When CsRbKAt3 (space group C2/m) is calculated with PET-MAD-S 1.6 (machine-learned potential), the formation energy from the elements is -1.57 eV atom⁻¹. We ran r2SCAN on tetragonal europium platinum tin silicide (EuPtSn2Si) (space group I4mm, No. 107) and found that its formation energy from the elements is -0.67 eV atom⁻¹. When monoclinic Ca2Cd3Se4Te (space group Cm, No. 8) (uniaxial strain ε = +2.25% along [100]) is calculated with PBEsol (remark: without LO-TO splitting), the top zone-centre optical mode is 206 1/cm. We ran LDA on Heusler ZrPd2In and found that its formation energy from the elements is -0.75 eV atom⁻¹. When trigonal Hg6S2Se3Te (space group P3m1, No. 156) is calculated with r²SCAN+rVV10, the volume per atom is 28.8 Å3/atom. When orthorhombic silver indium gallium oxide (Ag2InGaO4) (space group Pnnm, No. 58) is calculated with HSE06, the calculated lowest direct bandgap is 1.857 eV. We ran HSE06 on CuGa3P2S2 (space group P-4m2) (remark: without LO-TO splitting) and found that its top zone-centre optical mode is 396 1/cm. When orthorhombic AgCu2PS4 (space group Pmn21, No. 31) (uniaxial strain ε = +2.4% along [010]) is calculated with r2SCAN, the unit cell dimension a is 7.549 Å, the unit cell dimension b is 6.418 Å, the lattice parameter c is 6.152 Å, the theoretical density is 4.392 g/cm^3, the average nearest-neighbor distance is 2.187 Å and the min. Cu–1NN distance is 2.284 Å. In the lab, AgCu2PS4 (Pmn21) shows a = 7.632, b = 6.292, c = 6.176 Å (single crystal, 293 K, single-crystal X-ray diffraction, on the paper's own axes). When rhombohedral CrGeF6 (space group R-3, No. 148) is calculated with LDA (remark: doubtful: it includes the strain energy of another functional's geometry), the formation energy from the elements is -2.50 eV atom⁻¹. When tetragonal ScZrGe2As2 (space group P4mm, No. 99) is calculated with r2SCAN, the electronic density of states near the Fermi level (within about 0.4 eV) is 0.492 states/eV per atom. We ran rev-vdW-DF2 on Ag2Pd2AuSn (space group P1) and found that its electronic density of states near the Fermi level (within about 0.4 eV) is 0.341 states/eV per atom. We ran PBEsol on Sc6Bi2SbS3 (space group C2/m) (-0.8% uniaxial strain along [010]) and found that its volume per atom is 20.8 Å3/atom. We ran N12 on Mg4CuAg (space group P4/mmm) and found that its electronic density of states near the Fermi level (within about 0.2 eV) is 0.264 states/eV per atom. We ran PET-OMat-S (machine-learned potential) on orthorhombic cobalt nickel vanadium silicide (CoNi3V2Si6) (space group Fmm2, No. 42) and found that its transverse acoustic velocity vT in polycrystalline form is 3.708 km s⁻¹ and its Debye characteristic temperature from elastic data is 519.6 K. When AlB2N3 (space group P3m1) (+1% biaxial strain in the (11-20) plane) is calculated with r2SCAN, the volume per atom is 7.5 Å3/atom. We ran HSE06 on D022 TaPd3 (uniaxial strain ε = +1.2% along [100]) and found that its electronic density of states near the Fermi level (within about 0.2 eV) is 0.272 states/eV per atom, its average Fermi velocity is 6.855 10⁵ m/s, its strain energy is 1.097 meV atom⁻¹ and its uniaxial stress (+ tensile, − compressive) is 1.966 GPa.